Calculated properties

Crystal & Symmetry & Case & Functional & Remark & Result & experimental value \\
\hline
Co2Pd3Ni & P3m1 & (11-20) surface, 3.9 Å film & HSE06 hybrid DFT & - & calculated energy gap 0.00 eV & - \\
Ag$_{3}$Cu$_{7}$ & P4/mmm, No. 123 & - & r2SCAN meta-GGA & - & ΔE$_{f}$ 0.05 eV atom⁻¹ & - \\
TaTi$_{4}$C$_{5}$ & I4/m, No. 87 & (001) slab, 4.3 Å film & r²SCAN+SOC & - & density of states within about 0.2 eV of the Fermi energy 0.316 states/eV per atom & - \\
PtNi$_{2}$ & - & (010)-cut slab, about 11 Å thick & HSE06 hybrid DFT & - & calculated energy gap 0.00 eV & - \\
BaCo$_{2}$Ge$_{2}$ & I4/mmm, No. 139 & (100) slab, 5.9 Å film & DFT (PBEsol) & - & surface energy 1.23 J m⁻² & - \\
MgY2Ag & P4/mmm & (110) surface, 7.8 Å film & r²SCAN+SOC & - & electron work function 3.52 eV & - \\
Y$_{8}$C$_{3}$NS$_{4}$ & R$\bar{3}$m, No. 166 & $\mathrm{Te_{S}}$ center (site 2 of 2), 1 in 8 & r²SCAN+rVV10+SOC & doubtful: it includes the strain energy of another functional's geometry & energy of substitution 2.72 eV & - \\
Sr2CaTaO6 & P21/c & Y substituting for Ca, 1 in 4 & DFT (PBEsol) & - & energy of substitution -3.96 eV & - \\
Nb6Mn7 & R-3m & - & BEEF-vdW & doubtful: it includes the strain energy of another functional's geometry & ΔE$_{f}$ -0.10 eV atom⁻¹ & - \\
Mg$_{8}$Ga & I4/mmm, No. 139 & (001) slab, 8.8 Å film & r2SCAN meta-GGA & - & surface energy 0.79 J m⁻² & - \\
ZnSiO$_{3}$ & R3m, No. 160 & - & r2SCAN meta-GGA & - & ΔE$_{f}$ -2.18 eV atom⁻¹ & ZnSiO3 (phase not stated): formation enthalpy = -1260 kJ/mol (298 K) \\
ordered Ga$_{0.875}$Al$_{0.125}$P$_{0.25}$Sb$_{0.75}$ & Cm, No. 8 & $\mathrm{Sn_{Ga}}$ center (site 4 of 7), 1 in 21 & r²SCAN+D3(BJ)-ATM & doubtful: it includes the strain energy of another functional's geometry & energy of substitution 0.83 eV & - \\
Hf2PSe & R3m & (11-20) surface, 7.2 Å film & r2SCAN meta-GGA & - & electron work function 3.87 eV & - \\
K$_{2}$PdS$_{2}$ & Immm, No. 71 & (100) slab, 5.4 Å film & DFT (PBEsol) & - & surface energy 0.89 J m⁻² & - \\
Pd$_{3}$Si$_{4}$ & C2/m, No. 12 & - & r²SCAN-L & - & optical reflectance for 589 nm light 53.52 %; index of refraction at 589 nm 3.176; optical extinction coefficient at a wavelength of 589 nm 3.145; index of refraction at 193 nm 1.609; optical extinction coefficient at a wavelength of 193 nm 2.216 & - \\
ScNiSi & Imma, No. 74 & - & r2SCAN meta-GGA & - & cell volume per atom 14.0 A^3/atom & ScNiSi (Pnma): volume = 14.81 Å³/atom (diffraction) \\
ordered Cd$_{0.25}$Hg$_{0.25}$Zn$_{0.5}$Te & Cm, No. 8 & - & PET-OMat-S (machine-learned potential) & - & VRH shear modulus G 16.70 GPa; E$_{VRH}$ 43.62 GPa; Poisson's ratio (Voigt–Reuss–Hill average) 0.306; longitudinal sound velocity v$_{l}$ (polycrystalline) 3.152 km/s; polycrystalline transverse sound velocity 1.667 km/s; elastic Debye temperature θ$_{D}$ 173.1 K & - \\
Zr$_{5}$N$_{2}$ & P$\bar{1}$, No. 2 & $\mathrm{V_{N}}^{×}$ center, 28-atom cell & HSE06 hybrid DFT & - & density of states within about 0.4 eV of the Fermi energy 0.508 states/eV per atom & - \\
Ni$_{2}$AuSn$_{4}$ & R$\bar{3}$m, No. 166 & - & DFT-LDA & - & density of states within about 0.2 eV of the Fermi energy 0.386 states/eV per atom & - \\
MnNi$_{3}$Ga$_{2}$ & P$\bar{3}$m1, No. 164 & - & PET-OMat-S (machine-learned potential) & - & bulk elastic modulus 150 GPa & - \\
half-Heusler NaCdAs & - & - & DFT (PBEsol) & - & VRH shear modulus G 25.69 GPa; E$_{VRH}$ 64.76 GPa; C$_{11}$ 81.52 GPa; C$_{12}$ 26.84 GPa; C$_{44}$ 24.64 GPa; Poisson's ratio (Voigt–Reuss–Hill average) 0.261 & - \\
Au$_{3}$Ag$_{2}$ & P4/m, No. 83 & (110) slab, 18.0 Å film & BEEF-vdW & - & electron work function 4.75 eV & - \\
Pd$_{6}$Ge$_{2}$S & P$\bar{6}$2m, No. 189 & - & MVS & - & density of states within about 0.2 eV of the Fermi energy 0.361 states/eV per atom & - \\
Pd$_{2}$Au$_{3}$CuSn$_{6}$ & P$\bar{3}$m1, No. 164 & (10$\bar{1}$0) slab, 7.2 Å film & r²SCAN+SOC & - & density of states within about 0.2 eV of the Fermi energy 0.475 states/eV per atom & - \\
Sc$_{3}$IrO & R$\bar{3}$c, No. 167 & (10$\bar{1}$0) slab, 7.0 Å film & DFT (PBEsol) & - & density of states within about 0.2 eV of the Fermi energy 0.804 states/eV per atom & - \\
AgAsO3 & C2/m & (110) surface, 8.2 Å film & HISS & - & EA 3.60 eV & - \\
IrIn$_{2}$O$_{6}$ & P4$_{2}$/mnm, No. 136 & (001) slab, 19.7 Å film & DFT (PBEsol) & - & net magnetic moment μ 0.03 μB per atom & - \\
Cu4Si & I4/m & (110) surface, 11.9 Å film & DFT-LDA & - & electron work function 4.22 eV & - \\
AlCl3 & R-3, rhombohedral & two-dimensional crystal, 1L nanosheet & optB88-vdW & doubtful & CBM effective mass 1.80 mₑ & - \\
MgCu$_{2}$Zn$_{4}$ & R$\bar{3}$m, No. 166 & (0001) slab, 12.4 Å film & HISS & doubtful: it includes the strain energy of another functional's geometry & surface energy 1.20 J m⁻² & - \\
CoBiAsO5 & P-1 & Sn substituting for Bi, 1 in 4 & r2SCAN meta-GGA & - & energy of substitution 0.25 eV & - \\
Nb3MoRu & Cmcm & - & PET-OMat-S (machine-learned potential) & - & VRH shear modulus G 84.71 GPa; E$_{VRH}$ 224.6 GPa; Poisson's ratio (Voigt–Reuss–Hill average) 0.326; longitudinal sound velocity v$_{l}$ (polycrystalline) 5.910 km/s; polycrystalline transverse sound velocity 3.005 km/s; elastic Debye temperature θ$_{D}$ 391.1 K & - \\